According to Tersoff (force field), CSi3 (#156) (+2.4% (0001) biaxial strain) has a mean atomic volume of 15.2 Å³/atom.

Measurements on unstrained NiSe2 (Pa-3) find a volume of 17.65 Å³/atom (diffraction). According to PET-OMat-S (machine-learned potential), nickel diselenide (NiSe2) (#205) (-3% (111) biaxial strain) has a mean atomic volume of 17.0 Å³/atom.

At the PET-OMAD-S (machine-learned potential) level, IrPt2Te6 (C2/m) shows a Hill shear modulus of 25.60 GPa and an isotropic Young's modulus in the Voigt–Reuss–Hill (VRH) scheme of 67.92 GPa.

According to PBE+D3(BJ), WNbS3Te (#187) (-2.4% [11-20] uniaxial strain) has a mean atomic volume of 19.1 Å³/atom.

In experiments on LaZn (Pm-3m), the formation enthalpy is -60 kJ/mol (give or take 0.053, at 298 K, by solution calorimetry in tin). According to rSCAN, B2 LaZn has a ΔE_f of -0.32 eV atom⁻¹.

At the WC level, TiHfCN (P4/mmm) shows a mean density of states in a window of roughly ±0.2 eV centred on E_F of 0.311 states/eV per atom and an average Fermi velocity of 6.437 10⁵ m/s.

According to r²SCAN+D3(BJ), Ga2TeSe (R3m) (-2.4% biaxial strain in the (0001) plane) has a strain energy of 11.29 meV atom⁻¹ and a mean in-plane stress σ_∥ (positive = tensile) of -2.773 GPa.

At the PET-OMat-S (machine-learned potential) level, ordered Si0.25Ge0.75 (#115) shows a ΔE_f of 0.02 eV atom⁻¹.